Calculated properties

tetragonal perovskite strontium zirconium trioxide was studied in r²SCAN, where its unit-cell parameter a equals 5.777 Å, its lattice parameter c equals 8.365 Å, its density equals 5.397 g cm⁻³, its mean nearest-neighbor separation equals 2.198 Å, its minimum first-shell distance around Zr equals 2.091 Å and its longest center-to-vertex distance in the Zr coordination polyhedron equals 2.096 Å. In experiments on SrZrO3 (I4/mcm), a = 5.85, c = 8.295 Å (tetragonal, high-temperature form, above 900 C) and the density is 5.3 g/cm³ (tetragonal perovskite, 1173 K, theoretical density).
Cd3STe2 [Imm2] was studied in r²SCAN, where its longest center-to-vertex distance in the Cd coordination polyhedron equals 2.843 Å.
α-trizinc diphosphide (+1.2% strain applied along the [001] axis) was studied in GGA-PBEsol, where its average volume per atom equals 18 A^3/atom. Experimentally, unstrained Zn3P2 (P42/nmc) has a volume of 18.59 Å³/atom (diffraction).
Ba2HFBr2 [P-4m2] was studied in HSE, where its unit-cell parameter a equals 4.535 Å, its lattice parameter c equals 7.453 Å, its density equals 4.922 g cm⁻³ and its mean nearest-neighbor separation equals 2.921 Å.
HfZr2PtAu2Al3 [Amm2] (-4.5% (001) biaxial strain, out-of-plane dimension fixed) was studied in LDA, where its electronic DOS in a window of about ±0.2 eV centered on the Fermi energy equals 0.358 states/eV per atom.
Within r²SCAN, Zr5Tl [Cmmm] (+0.8% biaxial strain in the (010) plane) is found to have a unit-cell parameter a of 4.497 Å, a cell length b of 13.78 Å, a lattice parameter c of 4.451 Å, a density of 7.954 g cm⁻³, a mean nearest-neighbor separation of 3.164 Å and a minimum first-shell distance around Zr of 3.164 Å.
Within HSEsol, LiFeC2O6 [R-3] (remark: not the ground state) is found to have a calculated band-gap energy of 3.3 eV.
Within LDA, Fe3GaZn2 [P4/mmm] (remark: doubtful: it relaxed to a cell whose proportions differ from the given one's by over 8%) is found to have a formation energy per atom of 0.0 eV per atom.
Within BLYP, LaAu4Ge3 [P4/mmm] (remark: doubtful: it includes the strain energy of another functional's geometry) is found to have a formation energy per atom of -0.2 eV per atom.
MgCuZn2Se4 [I-42m] was studied in r²SCAN, where its average volume per atom equals 23 A^3/atom.
Within GGA-PBEsol, ScTe2 [Immm] (+0.5% strain applied along the [010] axis) is found to have an electronic DOS in a window of about ±0.2 eV centered on the Fermi energy of 0.359 states/eV per atom and a longitudinal stress in uniaxial tension (+) or compression (−) of 0.655 GPa.
Within rSCAN, ScAgSe2 [C2/m] (remark: doubtful: it includes the strain energy of another functional's geometry) is found to have a total-energy difference E − E_P3m1 of -2.05 meV atom⁻¹.
Within CHGNet 0.3.0 (machine-learned potential), Ni3Co3Ga2 [Pmmm] is found to have an average volume per atom of 11 A^3/atom.
AuIn [P21/m] was studied in r²SCAN, where its formation energy per atom equals -0.3 eV per atom. In experiments on AuIn (phase not stated), the formation enthalpy is -10.8 kcal/mol, or -0.234 eV/atom (298.15 K).
Within rev-vdW-DF2, Sn2S2SeTe [Cm] is found to have an average volume per atom of 26 A^3/atom.
TaMo [Pm-3m] (using the MoW cell parameters) was studied in HSE, where its electronic DOS in a window of about ±0.2 eV centered on the Fermi energy equals 0.484 states/eV per atom and its avg. Fermi velocity vF equals 9.492 10⁵ m/s.
Within r²SCAN, ordered Mg0.5Zn0.25Cd0.25O [C2/m] is found to have a median optical transition energy of 9.501 eV.
Within r²SCAN, CsNaInBi [R3m] is found to have a directional harmonic mean hole mass ⟨1/mh*⟩⁻¹ of 0.397 m0.
La3RuSn [Pm-3m] was studied in PET-OMAD-S (machine-learned potential), where its shear modulus (VRH average) equals 15.15 GPa, its polycrystalline Young's modulus (Hill) equals 41.47 GPa, its stiffness matrix element C11 equals 92.92 GPa, its stiffness matrix element C12 equals 32.50 GPa, its stiffness matrix element C44 equals 9.17 GPa and its νH equals 0.369.
lanthanum zirconium oxide (La2Zr2O7) [P21] was studied in HSE (remark: doubtful: it includes the strain energy of another functional's geometry), where its formation energy per atom equals -3.6 eV per atom. In experiments on La2Zr2O7 (Fd-3m), the formation enthalpy is -4102 kJ/mol (powder, 298 K, high-temperature oxide melt drop solution calorimetry).
Within PET-OMat-S (machine-learned potential), CoPtCu6 [P-6m2] (remark: without LO-TO splitting) is found to have an ω_max(Γ) of 238 cm^-1.
Sc6S2OSe6 [Imm2] ((001) biaxial strain, ε = -3.6%) was studied in HSE, where its longest center-to-vertex distance in the Sc coordination polyhedron equals 2.591 Å and its strain along the (001) plane normal equals 4.683 %.
Within GGA-PBEsol, Hf4Pd2AgAu5 [I4mm] (40% unlike-species pairs, I4mm ordering) is found to have a formation energy per atom of -0.7 eV per atom.
Within rVV10, ScHI2 [R3m] is found to have an average volume per atom of 24 A^3/atom.
SrHfPb2O6 [P4mm] was studied in r2SCANh, where its calculated lowest direct band-gap energy E_dir equals 2.776 eV.
Within SevenNet-0 (machine-learned potential), Ni6AgCu [C2/m] is found to have an average volume per atom of 12 A^3/atom.
Within r2SCAN+rVV10, 2H-niobium(IV) sulfide is found to have an electronic DOS in a window of about ±0.2 eV centered on the Fermi energy of 0.881 states/eV per atom.
C6H14N4O4Te2 [P-1] was studied in LDA (remark: doubtful), where its directional harmonic mean hole mass ⟨1/mh*⟩⁻¹ equals 1.404 m0.
Within PET-MAD-S 1.6+D3(BJ) (machine-learned potential), Li3AgCl4 [R3m] is found to have a bulk modulus B of 28 GPa.
Within LDA, BeCd3S4 [I-42m] (+2% strain applied along the [110] axis) is found to have a calculated band-gap energy of 1.4 eV.
Within HSE, Fe5Ir [Amm2] (remark: doubtful: it includes the strain energy of another functional's geometry) is found to have a formation energy per atom of 0.4 eV per atom.
Within PET-OMat-S (machine-learned potential), Ba4Zn6TlCdSn8 [I-42m] (remark: without LO-TO splitting) is found to have an ω_max(Γ) of 171 cm^-1.